Simulation summary

Compound & Symmetry & Case & Theory & Remark & Result & expt. \\
\hline
tetragonal strontium molybdate(VI) & - & - & DFT (PBEsol) & - & elastic constant C33 104.5 GPa; elastic constant C44 33.76 GPa; Poisson's ratio (Hill average) 0.298; longitudinal speed of sound in a polycrystal 4.960 km/s; transverse speed of sound in a polycrystal 2.661 km/s; elastic Debye temperature 363.6 K & C33 104 GPa (tetragonal, single crystal, 298 K), C44 34.9 GPa (ultrasound velocities), Poisson's ratio 0.3, longitudinal speed of sound 5.106 km/s (298 K, Hill average from single-crystal elastic constants, ultrasonic pulse), transverse speed of sound 2.712 km/s (Hill average from single-crystal elastic constants, ultrasonic pulse), Debye temperature 252 K (scheelite, from elastic constants) \\
rubidium bromide & Fm-3m, cubic & same cell size and shape as KBr & DFT (r2SCAN) & - & calculated smallest direct gap 5.283 eV & unstrained RbBr (rocksalt, Fm-3m): band gap 7.4 eV \\
2H-aluminium nitride & - & - & DFT (PBEsol) & - & calculated smallest direct gap 4.107 eV & band gap 6.2 eV (adamantine, 300 K) \\
NbHfC2 & P4/mmm, tetragonal & - & DFT (r2SCAN) & - & elastic constant C13 115.4 GPa; elastic constant C33 621.3 GPa; elastic constant C44 193.3 GPa; Drude plasma energy (mean over directions) 6.217 eV; Drude plasma energy (in the basal plane) 5.970 eV; Drude plasma energy (along c) 6.684 eV & - \\
α-ditantalum carbide & P-3m1, trigonal & pressure: 9 GPa & rev-vdW-DF2 & - & volume 13.3 Å³/atom & Ta2C (P-3m1) at ambient pressure: volume 13.77 Å³/atom (293 K, diffraction) \\
alpha-caesium chloride & Pm-3m, cubic & - & DFT (PBE) & - & volume 35.0 Å³/atom & volume 34.84 Å³/atom (diffraction) \\
c-boron nitride & - & biaxial ε_∥ = +2%, (001) plane & DFT (PBEsol) & - & volume 6.0 Å³/atom & unstrained BN (F-43m): volume 5.91 Å³/atom (diffraction) \\
zinc-blende boron monophosphide & - & +2.4% axial strain along [001] at fixed cross-section & DFT (PBEsol) & - & mean distance to the nearest neighbour 1.973 Å; shortest distance from P to its first shell of neighbours 1.973 Å; longest distance from P to its first shell of neighbours 1.973 Å & - \\
AlTaWTi & F-43m, cubic & - & DFT (PBEsol) & - & formation energy -0.13 eV/atom & - \\
B2 RuAl & Pm-3m & +1.6% uniaxial strain along [110], other dimensions held & DFT (r2SCAN) & - & calculated band gap 0.00 eV & unstrained RuAl (Pm-3m): band gap 0 eV (metallic, no gap) \\
zinc-blende InP & F-43m & -1.5% uniaxial strain along [001] & DFT (PBEsol) & - & electron effective mass 0.05 m_e & unstrained InP (zincblende, F-43m): electron mass 0.077 m_e (300 K) \\
PdAuInSb & P3m1, trigonal & - & DFT (PBEsol) & - & resistivity at 300 K 15.0 μΩ cm & - \\
ordered Cd0.75Hg0.25S & Cm, monoclinic & - & PET-OMAD-S (machine-learned potential) & - & volume 24.9 Å³/atom & - \\
Cu3Zn2Be & P-3m1, trigonal & - & LAK & doubtful: it includes the strain energy of another functional's geometry & formation energy -0.01 eV/atom & - \\
B4 magnesium selenide & - & - & PET-OMAD-S (machine-learned potential) & - & shear modulus (Hill average) 11.25 GPa; Young's modulus (Hill average) 31.35 GPa; elastic constant C11 66.30 GPa; elastic constant C12 47.56 GPa; elastic constant C13 35.40 GPa; elastic constant C33 70.14 GPa & - \\
MoWCSi & Pmm2, orthorhombic & - & DFT (r2SCAN) & - & volume 12.9 Å³/atom & - \\